First-principles data

- pyrite-type RuS₂, uniaxial strain ε = -1.5% along [111]: PBE computed E_g^dir 0.836 eV [observed: unstrained RuS2 (Pa-3): smallest direct gap 1.85 eV]
- BN (P6₃/mmc, #194), (0001) biaxial strain, ε = +2%: GW (G0W0 from PBE) computed E_g^dir 5.077 eV [observed: BN (hexagonal (layered), P63/mmc): smallest direct gap 6.42 eV (film, 300 K, photocurrent excitation spectroscopy)]
- HgAlInTe₂Se₂ (C2, #5): HSE06@PBE computed E_g^dir 1.429 eV
- CsRbSiBrI₅ (Imm2, #44), (001) biaxial strain, ε = +2.4%: HSE06@PBE computed E_g^dir 1.195 eV
- ScIn₂GaO₆ (R3, #146), (0001) biaxial strain, ε = -1.2%: HSE06 computed E_g^dir 3.970 eV
- α-cristobalite SiO2 (P41212): PBE0@PBE computed E_g^dir 8.089 eV [observed: SiO2 (P42/mnm): optical gap 8.75 eV (single crystal, 290 K, optical absorption threshold)]
- Li₉P₂N (R-3m, #166): optB86b-vdW computed E_g^dir 1.489 eV
- MgAl₂SiO₆ (P-3m1, #164), (0001) biaxial strain, ε = +3%: r²SCAN0 computed E_g^dir 3.403 eV
- YSc2InN4 (I-4m2): PBE computed E_g^dir 0.714 eV
- In2Si2O7 (C2/m), on the lattice of In2Ge2O7: r2SCAN computed E_g^dir 2.534 eV
- Ge₃Si (Pmn2₁, #31): HSE06 computed E_g^dir 0.768 eV
- antiperovskite Li₃OCl: LDA computed E_g^dir 4.694 eV
- scheelite-type HfGeO₄, shear strain of +6.75% between the [100] and [001] directions: HSE06@PBE computed E_g^dir 6.306 eV
- InGa₂P₃ (Imm2, #44), (001) biaxial strain, ε = +2%: GW (G0W0 from PBE) computed E_g^dir 1.827 eV
- YScGaN₃ (P3m1, #156), (0001) biaxial strain, ε = -3.6%: PBE computed E_g^dir 1.486 eV
- TlScSe₂ (R-3m, #166): PBEsol0 computed E_g^dir 2.631 eV